Computed values

[DFT (PBEsol)] PbGe2S6 (Fdd2, no. 43) (remark: doubtful): long-wavelength refractive index (mean over directions) = 2.984
[DFT (PBEsol)] AgGaSe2O8 (C2/m, no. 12): formation energy = -0.85 eV per atom
[rev-vdW-DF2] KCuC2 (P4/mmm, no. 123): volume = 22.2 Å³ per atom; vs measured: KCuC2 (P42/mmc): volume = 22.92 Å³/atom (diffraction)
[DFT (PBEsol)] TiFe2Ga (Fm-3m): density of states within about 0.2 eV of the Fermi level = 0.882 states/eV per atom, mean Fermi velocity = 1.973 10⁵ m/s, spin polarisation near the Fermi level = -78.33 %, largest spin moment on one atom = 0.564 μB
[M08-HX] ordered Cd0.2Zn0.8Se0.8Te0.2 (R3m, no. 160), (11-20) biaxial strain, ε = -0.8%: calculated band gap = 3.20 eV
[r²SCAN+D3(BJ)] CaO4 (P2/m, no. 10): lowest optical phonon at the zone centre (negative if imaginary) = 78.76 cm⁻¹
[TASK] Ba4H4At3I (I4mm, no. 107): electron effective mass = 0.52 electron masses
[PET-OMAD-S (machine-learned potential)] Bi2O2Se (bismuth oxyselenide) (I4/mmm, no. 139): elastic constant C44 = 11.14 GPa, Poisson's ratio (Hill average) = 0.339, longitudinal speed of sound in a polycrystal = 3.589 km/s, transverse speed of sound in a polycrystal = 1.773 km/s, elastic Debye temperature = 225.3 K; vs measured: Poisson's ratio = 0.36, longitudinal speed of sound = 3541 m/s, transverse speed of sound = 1637 m/s, or 1.637 km/s
[r2SCAN meta-GGA] Zn3AsBrCl2 (Pm, no. 6): density = 3.916 g/cm³, mean distance to the nearest neighbour = 2.387 Å, lattice constant a = 6.588 Å, lattice constant b = 4.046 Å, lattice constant c = 6.731 Å, β of the conventional cell = 94.47 °
[BEEF-vdW] Pb2NiF6 (P-3, no. 147): elastic Debye temperature = 231.0 K
[DFT-LDA] ordered Sc0.25Al0.75N (Amm2, no. 38), at p = 4 GPa: calculated band gap = 2.77 eV
[r2SCAN meta-GGA] Ba2Ge3Si (P-6m2): resistivity times mean free path, ρλ (along c) = 35.07 10⁻¹⁶ Ω m²